First-principles data

With DFT (PBE), we obtain for Ag₃Se₂ (P4̄2₁m) (using the Cu₃Se₂ cell parameters) a D(E) averaged from about 0.2 eV below to about 0.2 eV above EF of 0.634 states/eV per atom.

Calculations on a free-standing 2D crystal of SnZrS₂Se₂ (+1% uniaxial strain along the shortest lattice vector) with optB88-vdW yield an E_vac − E_VBM of 6.1 eV.

Calculations on SnCdO₂ (P4mm) (pressurized to 3 GPa) with HSE06@PBE yield a computed minimum direct energy gap of 1.648 eV.

Calculations on Ni₃Co₄Mn (P4̄m2) with SCAN yield a computed energy gap of 0.0 eV.

With GW (G0W0@PBE), we obtain for Al₅InAs₆ (P3m1) (sheared by +3.6% between the [11̄00] and [112̄0] axes) a computed energy gap of 1.3 eV.

With optB88-vdW, we obtain for MnFeCoSn (F-43m) a D(E) averaged from about 0.2 eV below to about 0.2 eV above EF of 0.829 states/eV per atom, a mean Fermi speed of 1.596 10⁵ m/s, a spin polarization near the Fermi level of 70.41 % and a highest spin magnetic moment among all atomic sites of 2.849 μB.

With DFT (PBEsol), we obtain for ordered Sn₀.₇₅Ge₀.₂₅O₂ (Pmm2) (remark: doubtful: it includes the strain energy of another functional's geometry) an energy relative to the ordered Immm structure of 6.853 meV per atom.

Calculations on Ni₅PtFe₂ (Pmmm) (biaxial ε∥ = -3.6%, (100) plane) with DFT (PBEsol) yield a net spin moment of 1.2 μB/atom.

With DFT (PBEsol), we obtain for In3NPAs (P3m1) a D(E) averaged from about 0.2 eV below to about 0.2 eV above EF of 0.128 states/eV per atom.

With r²SCAN+rVV10, we obtain for Hf₂SrBaO₆ (P4/mmm) (biaxial ε∥ = +1.5%, (001) plane) an atomic volume of 14 Å³/atom.

With DFT (PBEsol), we obtain for Mn₅O₈ (C2/m) (-3.6% strain along [010], no Poisson relaxation) (remark: doubtful: this method may have relaxed the cell to another structure than the given one) an average nearest-neighbor distance ⟨dNN⟩ of 1.873 Å, a shortest O–neighbor distance in the first coordination shell of 1.840 Å and a longest O–X distance (X = first-shell neighbor) of 2.045 Å.

Calculations on ZrTiO4 (Pmn21) (-1% biaxial strain in the (001) plane) with DFT-LDA yield a computed minimum direct energy gap of 3.348 eV. Experimentally, unstrained ZrTiO4 (alloy, Pbcn) has a band gap of 3.65 eV (diffuse reflectance at room temperature).

Calculations on La3Ga5VO14 (P321) with PBE+U yield a highest spin magnetic moment among all atomic sites of 1.020 μB.

Calculations on HgZnS2 (R3m) (at 6 GPa) with HSE06@PBE yield a computed energy gap of 1.5 eV.

Calculations on SnMn₂BaO₆ (P4/mmm) (pressurized to 1.5 GPa) with DFT (PBEsol) yield a net spin moment of 0.6 μB/atom.

Calculations on ordered CdSe₀.₂Te₀.₈ (R3m) with PET-OMat-S (machine-learned potential) yield an enthalpy of formation of -0.5 eV per atom.

Calculations on Ta₃CN₂ (P3̄m1) with LAK (remark: doubtful: it includes the strain energy of another functional's geometry) yield an enthalpy of formation of -0.7 eV per atom.

Calculations on AlGaInAs₃ (Fdd2) with PW91 (remark: doubtful: it includes the strain energy of another functional's geometry) yield an energy relative to the ordered Cm structure of 3.858 meV per atom.

With HSE06 hybrid DFT, we obtain for Li2H2SbCl (Pm) (at 2.5 GPa) a computed energy gap of 0.9 eV.

With PET-OMat-S (machine-learned potential), we obtain for LiCrS2 (C2/m) an atomic volume of 16 Å³/atom. Experimentally, LiCrS2 (P-3m1) has a volume of 15.57 Å³/atom (diffraction).

Calculations on Mo₂W₂ZrHf (Imm2) with vdW-DF-C09 yield a bulk modulus of 223 GPa.

Calculations on LaAlO3 (Imma) (+3.6% biaxial strain in the (001) plane) with r²SCAN+D4 yield an E(ε) − E(0) of 35.30 meV per atom and a direction-averaged in-plane stress σip (positive for tension) of 14.09 GPa.

With DFT (PBEsol), we obtain for fluorite ThO₂ a lowest ω_opt(Γ) (< 0 if imaginary) of 280.5 cm-1.

With DFT (PBE), we obtain for SnMgO₂ (P3m1) a computed energy gap of 0.9 eV.

Calculations on BiGaPt₂ (Pmmn) (biaxial ε∥ = -1%, (001) plane) with rev-vdW-DF2 yield an atomic volume of 20 Å³/atom.

With PBE+D3(BJ), we obtain for In2SeS (R3m) (at 4 GPa) an a of 3.848 Å, a c-axis length of 23.35 Å, a theoretical density of 5.668 g/cc, an average nearest-neighbor distance ⟨dNN⟩ of 2.554 Å, a shortest S–neighbor distance in the first coordination shell of 2.512 Å and a longest S–X distance (X = first-shell neighbor) of 2.512 Å.

Calculations on Nb2Ti6Si7Ge (Pmmm) with DFT (PBEsol) yield a D(E) averaged from about 0.4 eV below to about 0.4 eV above EF of 0.601 states/eV per atom.

With BLYP, we obtain for V₂W₂Se₃Te₅ (P3m1) a D(E) averaged from about 0.4 eV below to about 0.4 eV above EF of 0.338 states/eV per atom, a spin polarization near the Fermi level of -19.30 % and a highest spin magnetic moment among all atomic sites of 1.016 μB.

Calculations on AlYS₃ (Imma) with HSE06@PBE yield a computed energy gap of 2.2 eV.

Calculations on L12 FePd₃ with PW91 (remark: without LO-TO splitting) yield a highest Γ-point phonon frequency of 222 cm-1.

Calculations on graphite (C) (P6₃/mmc) (biaxial ε∥ = -0.5%, (0001) plane) with r²SCAN+rVV10 yield a lowest ω_opt(Γ) (< 0 if imaginary) of 48.36 cm-1.

With r²SCAN+rVV10, we obtain for Ti₂HfSr₃O₉ (P4/mmm) (uniaxially strained by -1.2% along [001]) a computed energy gap of 2.2 eV.